DFT (r2SCAN) run on tetragonal PbTiO3 (space group P4mm) (remark: doubtful: it relaxed to a cell whose proportions differ from the given one's by over 8%) finished: mean atomic volume = 13.0 Å³ per atom [expt.: volume = 12.67 Å³/atom (158 K, diffraction)]
DFT (PBEsol) run on rhombohedral PbLiNaGeCl6 (space group R3) finished: enthalpy of formation = -1.34 eV per atom
DFT (r2SCAN) run on Ta2Mo2CoIrRh2 (space group Pmmm), 1 + 1 superlattice finished: N(E) within ~0.4 eV of E_F = 0.770 states/eV per atom
PET-OMat-S (machine-learned potential) run on cubic CrCu3 intermetallic (space group Pm-3m) (remark: not the ground state) finished: mean atomic volume = 12.7 Å³ per atom
DFT (PBEsol) run on monoclinic Nb2NiPtGe2 (niobium nickel platinum germanide) (space group P2_1/c), SL with (m, n) = (2, 2) finished: mean atomic volume = 14.9 Å³ per atom
DFT (PBEsol) run on tetragonal Zr8NiPtAl2 intermetallic (space group P422) finished: N(E) within ~0.4 eV of E_F = 1.270 states/eV per atom
HISS run on orthorhombic Ni2CoFeZr2Hf2 (space group Amm2), SL with (m, n) = (1, 1) finished: N(E) within ~0.4 eV of E_F = 0.564 states/eV per atom
DFT (r2SCAN) run on orthorhombic La2Pd2Ag intermetallic (space group Cmmm) finished: enthalpy of formation = -0.70 eV per atom
DFT (PBEsol) run on rhombohedral GaAlO2 (gallium aluminum oxide) (space group R-3m) finished: mean atomic volume = 10.3 Å³ per atom
RPA@r²SCAN run on D022 NbAl3 (space group I4/mmm) finished: enthalpy of formation = -0.46 eV per atom
MACE-MPA-0 (machine-learned potential) run on tetragonal ZrCa2SiO6 (space group P4/mmm), SL with (m, n) = (1, 1) finished: enthalpy of formation = -3.02 eV per atom
HSE06+D3 run on TiCl2Br2 (space group P2/c) finished: calculated density = 3.190 g/cm³, mean distance to the closest neighbouring atom = 2.336 Å, cell parameter a = 6.309 Å, unit-cell edge length c = 5.971 Å, angle β between the conventional lattice vectors a and c = 103.7 degrees, average distance from Ti to its 6 nearest neighbors = 2.412 Å
DFT (r2SCAN) run on orthorhombic Sn2MoWO8 (tin molybdenum tungsten oxide) (space group Imm2), SL with (m, n) = (1, 1) finished: maximum local spin moment = 2.324 μB
DFT (PBEsol) run on hexagonal EuZnSi (europium zinc silicide) (space group P6_3/mmc) finished: N(E) within ~0.4 eV of E_F = 2.385 states/eV per atom, spin polarization P close to the Fermi level = 90.85 %, maximum local spin moment = 6.507 μB
hybrid DFT (HSE06) run on cubic NbIrSi (niobium iridium silicide) (space group F-43m) finished: incompressibility = 228 GPa
DFT (r2SCAN) run on tetragonal LaYN2 (lanthanum yttrium nitride) (space group P4/mmm), SL with (m, n) = (1, 1) finished: calculated density = 6.343 g/cm³, mean distance to the closest neighbouring atom = 2.556 Å, cell parameter a = 3.619 Å, unit-cell edge length c = 5.113 Å, average distance from La to its 6 nearest neighbors = 2.558 Å, average distance from Y to its 6 nearest neighbors = 2.558 Å
hybrid DFT (HSE06) run on full-Heusler Co2MnGe finished: N(E) within ~0.4 eV of E_F = 0.369 states/eV per atom, spin polarization P close to the Fermi level = -8.08 %, maximum local spin moment = 3.563 μB [expt.: ordered moment = 3.25 μB (for Mn, XMCD)]
DFT (LDA) run on monoclinic TaNbNi3 intermetallic (space group P2_1/m), SL with (m, n) = (2, 2) (remark: doubtful: it includes the strain energy of another functional's geometry) finished: enthalpy of formation = -0.26 eV per atom
SevenNet-l3i5 (machine-learned potential) run on tetragonal CrHfN2 (chromium hafnium nitride) (space group I4_1/amd) finished: enthalpy of formation = -1.07 eV per atom
hybrid DFT (HSE06) run on tetragonal BaSrCaMg intermetallic (space group P4mm), SL with (m, n) = (1, 1) finished: enthalpy of formation = -0.02 eV per atom
hybrid DFT (HSE06) run on monoclinic Zr2SnPt intermetallic (space group C2/m), SL with (m, n) = (4, 4) finished: calculated E_gap = 0.00 eV
DFT (LDA) run on Ag2ScAlO4 (space group P2/m), 1 + 1 superlattice finished: effective mass of electrons = 0.53 m_e
DFT (PBEsol) run on rhombohedral SmInTe2 (samarium indium telluride) (space group R-3m) finished: enthalpy of formation = -0.89 eV per atom
DFT (PBEsol) run on orthorhombic Pt10SnPb intermetallic (space group Pmmm), SL with (m, n) = (1, 1) finished: enthalpy of formation = -0.12 eV per atom
PET-OMat-S (machine-learned potential) run on tetragonal Sr4RhAu intermetallic (space group P4/mmm), SL with (m, n) = (1, 1) finished: G_H = 9.63 GPa, Young's modulus (Voigt–Reuss–Hill average) = 25.94 GPa, ν (Hill average) = 0.347, longitudinal wave speed c_L in a polycrystal = 2.844 km/s, polycrystalline transverse sound velocity = 1.375 km/s, elastic Debye temperature θ_D = 140.2 K
WC run on tetragonal SnGeS4 (space group I-4), SL with (m, n) = (1, 1) finished: enthalpy of formation = -0.32 eV per atom
SevenNet-l3i5 (machine-learned potential) run on YPd2SiP (space group I4mm) finished: incompressibility = 135 GPa
rigid-ion Morse (force field) run on tetragonal SrLi2O2 (strontium lithium oxide) (space group I4_1/amd) finished: incompressibility = 61 GPa
hybrid DFT (HSE06) run on tetragonal UOTe (space group P4/nmm) finished: magnetization M = 0.67 Bohr magnetons per atom
DFT (PBEsol) run on In2BPBi2 (space group I-4m2) finished: enthalpy of formation = 0.34 eV per atom
DFT (r2SCAN) run on Ti2SnP (space group P63/mmc) finished: enthalpy of formation = -0.86 eV per atom
DFT (r2SCAN) run on NiPtO4 (space group P-3m1), 4 + 4 superlattice finished: hole eff. mass (directional harmonic avg.) = 2.560 m_e